First-principles data

formula & space group & system & experiment & method & remark & calculated energy band gap [eV] \\
\hline
BaNiO3 & P63mc & +1.5% biaxial strain in the (0001) plane & - & BEEF-vdW & - & 1.22 \\
tetragonal Mn$_2$Fe$_3$Pt$_5$ intermetallic & P4/mmm & constrained to the Mn$_2$Fe$_3$Ni$_5$ lattice & - & r²SCAN & doubtful: it relaxed to a cell whose proportions differ from the given one's by over 8% & 0.00 \\
tetragonal YWO$_4$ (yttrium tungsten oxide) & I4$_1$/a & at 12 gigapascals & - & PBEsol & - & 0.00 \\
BaMg2LaFe & P4/mmm & -1% biaxial strain in the (001) plane & - & r²SCAN & - & 0.00 \\
monoclinic Sn$_2$Cd$_2$Se$_3$Te & C2/m & at 1 gigapascals & - & HSE06 & - & 0.00 \\
tetragonal YTaN$_2$O & P4mm & constrained to the LaTaN$_2$O lattice & unstrained YTaN2O (alloy, Pnma): band gap 2.1 eV (diffuse reflectance) & HSE06 & - & 1.73 \\
cubic HfZr$_3$Co$_4$Pd$_4$In$_4$ & P$\bar{4}$3m & constrained to the HfZr$_3$Co$_4$Ni$_4$In$_4$ lattice & - & HSE06 & - & 0.00 \\
rhombohedral Sc$_2$NiGaO$_6$ (scandium nickel gallium oxide) & R3 & constrained to the Sc$_2$NiAlO$_6$ lattice & - & HSE06 & - & 0.00 \\
trigonal YCuS$_2$ (yttrium copper sulfide) & P3m1 & - & - & HSE06 & - & 2.48 \\
HgAsSb & P3m1 & - & - & HSE06 & - & 0.00 \\
trigonal LaBiAl$_2$O$_6$ (lanthanum bismuth aluminum oxide) & P$\bar{3}$m1 & - & - & QSGW & - & 4.21 \\
C14H12O8S4 & P-1 & - & - & DD-r2SCANH & - & 2.77 \\
orthorhombic Ru$_3$Ga$_2$B$_2$ (ruthenium gallium boride) & Cmmm & +1.2% axial strain in the [001] direction & - & HSE06 & - & 0.00 \\
Be3PbS4 & P-43m & - & - & PBEsol & - & 0.73 \\
tetragonal Mn$_4$Pd$_5$ intermetallic & I4/mmm & constrained to the Mn$_4$Co$_5$ lattice & - & HSE03 & - & 0.00 \\
monoclinic Ge$_6$SSe$_2$Te$_3$ & C2/m & at 1.5 gigapascals & - & LDA & - & 0.15 \\
HP2-SiS$_2$ & - & - & - & evGW@r2SCAN & - & 4.52 \\
rhombohedral ZrMoCN & R3m & - & - & WC & - & 0.00 \\
hexagonal BaAs (barium arsenide) & P$\bar{6}$m2 & constrained to the BaSb lattice & - & HSE06 & - & 0.52 \\
tetragonal NiCu$_6$Zn intermetallic & P4/mmm & - & - & HSE06 & - & 0.00 \\
trigonal Nb$_3$Cr$_2$Mo$_4$ intermetallic & P$\bar{3}$m1 & - & - & PBEsol & - & 0.00 \\
orthorhombic Cu$_2$CdGeS$_2$Te$_2$ & Ama2 & +2.4% (100) biaxial strain, out-of-plane dimension fixed & - & WC & - & 0.00 \\
FeNi5 & P4/mmm & +3% biaxial strain in the (001) plane & - & PBEsol & - & 0.00 \\
orthorhombic ordered Mg$_{0.25}$Hg$_{0.75}$Se & Fmm2 & - & - & PBEsol & - & 0.00 \\